* CuAu-ordered GaAs0.5P0.5 [P-4m2, tetragonal], 1 + 1 superlattice: PET-OMAD-S (machine-learned potential) V/N 21.4 Å3/atom
* Sb2Se2Te, atomically thin sheet: PBE+D3 (remark: doubtful) IP 4.74 eV
* Mo2S3Se [P3m1]: PBE0@PBE theoretical bandgap energy 1.82 eV; vs measured: Mo2S3Se (alloy, P63/mmc): optical gap = 1.79 eV (1 layer, photoluminescence)
* ZrNBr, sheet, two layers, turned 180°, Br over N: LDA CBM depth below vacuum 4.92 eV
* ordered Sn0.125Ge0.125Si0.75 [P3m1, trigonal], 3 + 3 superlattice: PBEsol N(E) within ~0.4 eV of EF 0.118 states/eV per atom
* Pt-Ag-Au compound PtAg2Au2 [P2/m, monoclinic], 1 + 1 superlattice: PBE V/N 17.2 Å3/atom
* Ga4P2AsSb [I-4, tetragonal]: GFN1-xTB (tight binding) V/N 24.2 Å3/atom
* LiCuSb [P63mc]: rSCAN ΔHf -0.30 eV atom⁻¹
* Heusler Co2FeSi: LDA magnetic moment per atom 1.28 Bohr magnetons per atom; vs measured: saturation moment per atom = 1.48 μB (1.8 K, SQUID magnetometry)
* GeBrI, atomically thin sheet, two layers, turned 180°, I over Ge: LDA (remark: doubtful) CBM depth below vacuum 4.88 eV
* Mg2CdAs2 (magnesium cadmium arsenide) [P-4m2, tetragonal]: r2SCAN (remark: doubtful: it includes the strain energy of another functional's geometry) ΔHf -0.48 eV atom⁻¹
* Li2InAs (lithium indium arsenide) [P4/mmm, tetragonal]: PBEsol theoretical bandgap energy 0.00 eV
* Ni2MnFe [P-6m2], 1 + 1 superlattice: PBEsol (remark: doubtful: a reported test of magnetic order or of stability may not show what is said of it) highest spin magnetic moment among all atomic sites 2.211 μ_B
* ZrTiSiGe [Pm, monoclinic]: PET-MAD-S 1.6 (machine-learned potential) GH 79.81 GPa, aggregate Young's modulus Y (VRH) 197.4 GPa, highest Γ-point phonon frequency of the simulation cell 406.8 1/cm, Voigt-Reuss-Hill Poisson ratio ν_VRH 0.237, longitudinal sound speed in the polycrystalline material 6.261 km s⁻¹, S-wave velocity of the polycrystalline material 3.677 km s⁻¹
* WS2, sheet, two layers, turned 180°, S over S: optB88-vdW IP 5.71 eV
* WMoSe2S2 [P-6m2, hexagonal], 2 + 2 superlattice: r2SCAN+rVV10 ΔHf -0.82 eV atom⁻¹
* AuNiPdGe [P3m1]: WC (remark: doubtful) N(E) within ~0.4 eV of EF 0.669 states/eV per atom
* CsRbAu2Te2 (cesium rubidium gold telluride) [Pmm2, orthorhombic], 1 + 1 superlattice: PBEsol V/N 37.1 Å3/atom
* HfZrGeSiS2 [Pmm2, orthorhombic], 1 + 1 superlattice: PET-OMat-S (machine-learned potential) V/N 17.3 Å3/atom
* TaNbCN [Pmm2, orthorhombic], 1 + 1 superlattice: PBEsol ΔHf -0.84 eV atom⁻¹
* Hf3ZrSi2N2 [Pm, monoclinic]: PBE V/N 15.1 Å3/atom
* NaCl (sodium chloride): r2SCAN ⟨ε∞⟩ 2.422, directionally averaged long-wavelength refractive index 1.556, birefringence n∥ − n⊥ relative to the optic axis 0.000; vs measured: electronic permittivity = 2.25 (cubic), refractive index = 1.5443 (visible light)
* MgHgTe2 [P3m1]: PBE electron effective mass m* 0.05 m_e
* Cd2ZnSeSTe [Pmm2, orthorhombic], 1 + 1 superlattice: Stillinger-Weber (force field) bulk modulus B 59 GPa